DFT results

SrLaPt2As2 (P-3m1); HSE06 hybrid DFT (remark: doubtful: it includes the strain energy of another functional's geometry); heat of formation -1.36 eV/atom
NiYb (Pnma); r2SCAN meta-GGA; heat of formation -0.31 eV/atom; vs measured: formation enthalpy -56 kJ/mol (direct reaction calorimetry)
ZrAg2In (Fm-3m); r2SCAN+SOC; heat of formation -0.16 eV/atom
Zr2PtSi2 (Immm); r2SCAN-L (remark: doubtful: it includes the strain energy of another functional's geometry); heat of formation -0.97 eV/atom